PBE0+SOC run on Ag3NO3S (R3c) finished: Hill shear modulus = 11.38 GPa, E_VRH = 29.89 GPa, elastic stiffness c11 = 44.33 GPa, elastic stiffness c12 = 13.45 GPa, elastic stiffness c13 = 21.35 GPa, elastic stiffness c33 = 38.40 GPa
PET-OMAD-S (machine-learned potential) run on nickel monoaluminide (No. 59) finished: Hill shear modulus = 61.96 GPa, E_VRH = 163.8 GPa, relative energy E_rel vs. the CsCl-type polymorph = 48.12 meV/atom, Poisson's ratio (Hill) = 0.322, polycrystalline longitudinal sound velocity = 6.278 km/s, vt (polycrystal) = 3.218 km/s; vs observed: NiAl (Pm-3m): shear modulus 70 GPa (single crystal, aggregate average of measured single-crystal constants), Young's modulus 184 GPa (single crystal, aggregate average of measured single-crystal constants), Poisson's ratio 0.313 (polycrystal, 295 K)